First-principles data

Within hybrid DFT (HSE06), wolframite-type InTaO4 is found to have a computed VBM–CBM gap of 5.32 eV.
MnBr2 (P-3m1) was studied in r²SCANh, where its computed VBM–CBM gap equals 4.39 eV. When MnBr2 (P-3m1) is measured, the band gap is 4.4 eV (film, 1 layer, 1.7 K, scanning tunnelling spectroscopy).